{"formula": "AlGa2PSb2", "sg": "No. 156", "case": "(10-10)-plane biaxial strain: +2%, cell clamped out of plane", "xc": "HISS", "remark": "doubtful", "calculated E_g [eV]": 0.24}
{"formula": "Rb4ZnP2", "sg": "R-3m", "xc": "DFT (PBEsol)", "remark": "without LO-TO splitting", "maximum zone-center phonon frequency (no LO-TO splitting) [cm-1]": 409}
{"formula": "FePd2Cu", "sg": "P4/mmm", "case": "+1.5% uniaxial strain along [001], other dimensions held", "xc": "DFT (r2SCAN)", "mean density of states in a window of roughly ±0.2 eV centred on E_F [states/eV per atom]": 0.573, "⟨v_F⟩ [10⁵ m/s]": 5.109, "spin polarization near the Fermi level [%]": -55.22, "maximum site-projected spin moment [μ_B]": 3.372}
{"formula": "AgSrO2", "sg": "No. 65", "xc": "HSE12", "remark": "doubtful", "calculated E_g [eV]": 0.41}
{"formula": "Mg2BaS3", "sg": "No. 71", "xc": "DFT (PBEsol)", "minimum optical phonon frequency ω_min at the Γ point (imaginary modes negative) [cm-1]": 70.99}
{"formula": "rock-salt strontium monoxide", "sg": "No. 225", "case": "ε_[001] = +2.25%, uniaxial", "xc": "hybrid DFT (HSE06)", "calculated E_g [eV]": 4.71, "measured": "unstrained SrO (Fm-3m): band gap = 5.7 eV"}
{"formula": "Mo4AsP7", "sg": "No. 156", "xc": "DFT (PBEsol)", "transverse wave speed c_T in a polycrystalline solid [km s⁻¹]": 3.660, "θ_D from the mean sound velocity [K]": 479.2}
{"formula": "anatase titanium(IV) oxide", "xc": "DFT (PBEsol)", "minimum optical phonon frequency ω_min at the Γ point (imaginary modes negative) [cm-1]": 134.3, "average high-frequency dielectric constant": 6.662, "long-wavelength refractive index n_∞ averaged over polarisation directions": 2.581, "extraordinary minus ordinary refractive index": -0.112, "measured": "electronic permittivity = 6.25 (anatase, at 600 nm), refractive index = 2.52 (anatase, powder, pigment), size of the birefringence = 0.073 (anatase, at 589 nm)"}
{"formula": "CuTiB", "sg": "No. 164", "xc": "r2SCAN+rVV10", "volume [Å^3/atom]": 11.4}
{"formula": "InCs2As", "sg": "No. 38", "xc": "optB88-vdW", "minimum optical phonon frequency ω_min at the Γ point (imaginary modes negative) [cm-1]": 34.62}
{"formula": "Hg2Cd3S4Te", "sg": "No. 44", "case": "+1.5% (100) biaxial strain", "xc": "DFT (PBEsol)", "calculated E_g [eV]": 0.00}
{"formula": "TiSn2Te6", "sg": "No. 12", "xc": "rVV10", "minimum optical phonon frequency ω_min at the Γ point (imaginary modes negative) [cm-1]": 24.64}